Calculated properties

r2SCAN run on Nb2O8TiW (space group Pm, No. 6), (001) plane strained biaxially by -0.8% finished: cell length a = 4.810 Å, lattice parameter b = 2.861 Å, lattice parameter c = 9.803 Å, crystallographic density D_x = 6.715 g/cm³, nearest-neighbor distance averaged over all atoms = 1.974 Å, minimum first-shell coordination distance d_min of Ti = 1.932 Å
PBEsol run on ordered Al0.5Ga1.5O3 (space group Cm, No. 8), (001) plane strained biaxially by +0.75% finished: cell length a = 12.24 Å, lattice parameter b = 3.029 Å, lattice parameter c = 5.751 Å, crystallographic density D_x = 5.334 g/cm³, nearest-neighbor distance averaged over all atoms = 1.861 Å, minimum first-shell coordination distance d_min of O = 1.834 Å
PBE run on AgAlSeTe (space group Cc), -1.2% biaxial strain in the (001) plane finished: cell length a = 8.689 Å, lattice parameter b = 8.694 Å, lattice parameter c = 7.253 Å, crystallographic density D_x = 5.061 g/cm³, nearest-neighbor distance averaged over all atoms = 2.547 Å, minimum first-shell coordination distance d_min of Ag = 2.678 Å
r2SCAN run on BInSb2 (space group R3m, No. 160), at a pressure of 4.5 GPa finished: cell length a = 4.021 Å, lattice parameter c = 20.96 Å, crystallographic density D_x = 6.265 g/cm³, nearest-neighbor distance averaged over all atoms = 2.397 Å, minimum first-shell coordination distance d_min of In = 2.681 Å, maximum first-shell In–neighbour separation r_max = 2.746 Å
PBE+D3(BJ) run on V2SSe3 (space group P3m1), +1% biaxial strain in the (0001) plane finished: cell length a = 3.288 Å, lattice parameter c = 12.05 Å, crystallographic density D_x = 5.458 g/cm³, nearest-neighbor distance averaged over all atoms = 2.443 Å, minimum first-shell coordination distance d_min of V = 2.357 Å, maximum first-shell V–neighbour separation r_max = 2.505 Å
PBEsol run on scandium tantalate (ScTaO4) (space group Cmc21, No. 36) finished: cell length a = 3.718 Å, lattice parameter b = 15.68 Å, lattice parameter c = 5.193 Å, crystallographic density D_x = 6.359 g/cm³, nearest-neighbor distance averaged over all atoms = 1.955 Å
PBE run on Cu8Ga4MnSr (space group I4/mcm, No. 140) finished: cell length a = 8.384 Å, lattice parameter c = 12.12 Å
PBEsol run on AlAs3GaIn (space group P3m1, No. 156) finished: cell length a = 4.106 Å, lattice parameter c = 10.09 Å, crystallographic density D_x = 4.918 g/cm³, nearest-neighbor distance averaged over all atoms = 2.481 Å, minimum first-shell coordination distance d_min of As = 2.446 Å, maximum first-shell As–neighbour separation r_max = 2.627 Å
PBEsol run on chromium mononitride (CrN) (space group I4/mmm, No. 139), (001) plane strained biaxially by -1.5% finished: cell length a = 2.841 Å, lattice parameter c = 4.078 Å, crystallographic density D_x = 6.662 g/cm³, nearest-neighbor distance averaged over all atoms = 2.009 Å, minimum first-shell coordination distance d_min of Cr = 2.009 Å, maximum first-shell Cr–neighbour separation r_max = 2.039 Å [measured: unstrained CrN (fcc, Fm-3m): density 6.12 g/cm³]
PBEsol run on EuPbSeTe (space group R3m), -1.5% biaxial strain in the (0001) plane finished: cell length a = 4.351 Å, lattice parameter c = 22.15 Å, crystallographic density D_x = 7.761 g/cm³, nearest-neighbor distance averaged over all atoms = 3.063 Å, minimum first-shell coordination distance d_min of Te = 3.182 Å, maximum first-shell Te–neighbour separation r_max = 3.207 Å
PBE run on LaNiSi2 (space group Cmcm, No. 63) finished: cell length a = 4.228 Å, lattice parameter b = 16.64 Å, lattice parameter c = 4.116 Å, crystallographic density D_x = 5.819 g/cm³, nearest-neighbor distance averaged over all atoms = 2.548 Å
PBE+U run on Ba2CuFe2O5 (space group Immm) finished: cell length a = 3.668 Å, lattice parameter b = 4.286 Å, lattice parameter c = 18.64 Å
PBE+D3(BJ) run on S4Se2Sn3 (space group P-3m1, No. 164), P-3m1 site ordering, fraction of unlike pairs = 17% finished: cell length a = 3.721 Å, lattice parameter c = 17.58 Å, crystallographic density D_x = 5.061 g/cm³, nearest-neighbor distance averaged over all atoms = 2.629 Å
PBE run on ordered Cs2Hg0.5Cd0.5Te (space group R-3m, No. 166) finished: cell length a = 6.459 Å, lattice parameter c = 31.64 Å, crystallographic density D_x = 4.794 g/cm³, nearest-neighbor distance averaged over all atoms = 3.947 Å, minimum first-shell coordination distance d_min of Hg = 3.943 Å, maximum first-shell Hg–neighbour separation r_max = 3.951 Å
r2SCAN run on FeB-type titanium monosilicide, (001) plane strained biaxially by +3.6% finished: cell length a = 6.744 Å, lattice parameter b = 3.764 Å, lattice parameter c = 4.902 Å, crystallographic density D_x = 4.054 g/cm³, nearest-neighbor distance averaged over all atoms = 2.500 Å, minimum first-shell coordination distance d_min of Ti = 2.565 Å [measured: TiSi (Pnma): a = 6.55, b = 3.64, c = 4.99 Å (published cell of synthetic TiSi, on the paper's own axes); unstrained TiSi (orthorhombic, Pnma): density 4.24 g/cm³]
PBEsol run on IrO4Ti (space group Cmmm, No. 65), uniaxially strained by -2% along [001] finished: cell length a = 6.436 Å, lattice parameter b = 6.499 Å, lattice parameter c = 2.997 Å, crystallographic density D_x = 8.056 g/cm³, nearest-neighbor distance averaged over all atoms = 1.960 Å, minimum first-shell coordination distance d_min of Ti = 1.953 Å
PBEsol run on trimanganese tetroxide (Mn3O4) (space group Fdd2, No. 43) finished: cell length a = 8.134 Å, lattice parameter b = 9.281 Å, lattice parameter c = 7.982 Å, crystallographic density D_x = 5.045 g/cm³, nearest-neighbor distance averaged over all atoms = 1.909 Å [measured: Mn3O4 (tetragonal, I41/amd): density 4.84 g/cm³ (298 K)]
PBE+U run on AgCrCs2F6 (space group P-3m1, No. 164) finished: cell length a = 6.428 Å, lattice parameter c = 6.147 Å
PBEsol run on Au4InSn (space group C2) finished: cell length a = 8.708 Å, lattice parameter b = 4.918 Å, lattice parameter c = 6.423 Å, crystallographic density D_x = 14.60 g/cm³, nearest-neighbor distance averaged over all atoms = 2.840 Å, lattice angle β of the conventional cell = 122.3 °
PBEsol run on Sb2SeTe2, 2D sheet finished: cell length a = 4.155 Å, nearest-neighbor distance averaged over all atoms = 2.936 Å, height difference Δz between the highest and lowest atoms = 7.225 Å, minimum first-shell coordination distance d_min of Sb = 2.804 Å, maximum first-shell Sb–neighbour separation r_max = 3.131 Å
PBEsol run on defect chalcopyrite Al2HgTe4 finished: cell length a = 6.122 Å, lattice parameter c = 11.79 Å, crystallographic density D_x = 5.749 g/cm³, nearest-neighbor distance averaged over all atoms = 2.661 Å, minimum first-shell coordination distance d_min of Te = 2.633 Å, maximum first-shell Te–neighbour separation r_max = 2.820 Å [measured: a = 6.004, c = 12.11 Å (defect chalcopyrite, 298 K, structure assignment uncertain), density 5.81 g/cm³ (defect chalcopyrite (uncertain))]
PBE+D3(BJ) run on TaWS2Se2 (space group P3m1) finished: cell length a = 3.289 Å, lattice parameter c = 12.37 Å, crystallographic density D_x = 8.406 g/cm³, nearest-neighbor distance averaged over all atoms = 2.480 Å
r2SCAN+rVV10 run on Bi3GeScSe7 (space group P3m1, No. 156) finished: cell length a = 4.052 Å, lattice parameter c = 22.73 Å, crystallographic density D_x = 6.665 g/cm³, nearest-neighbor distance averaged over all atoms = 2.800 Å, minimum first-shell coordination distance d_min of Ge = 2.801 Å, maximum first-shell Ge–neighbour separation r_max = 2.834 Å
PBEsol run on GeSi5W3 (space group Cm, No. 8), (001) plane strained biaxially by +1.2% finished: cell length a = 8.613 Å, lattice parameter b = 3.259 Å, lattice parameter c = 9.637 Å, crystallographic density D_x = 10.16 g/cm³, nearest-neighbor distance averaged over all atoms = 2.612 Å, minimum first-shell coordination distance d_min of Si = 2.600 Å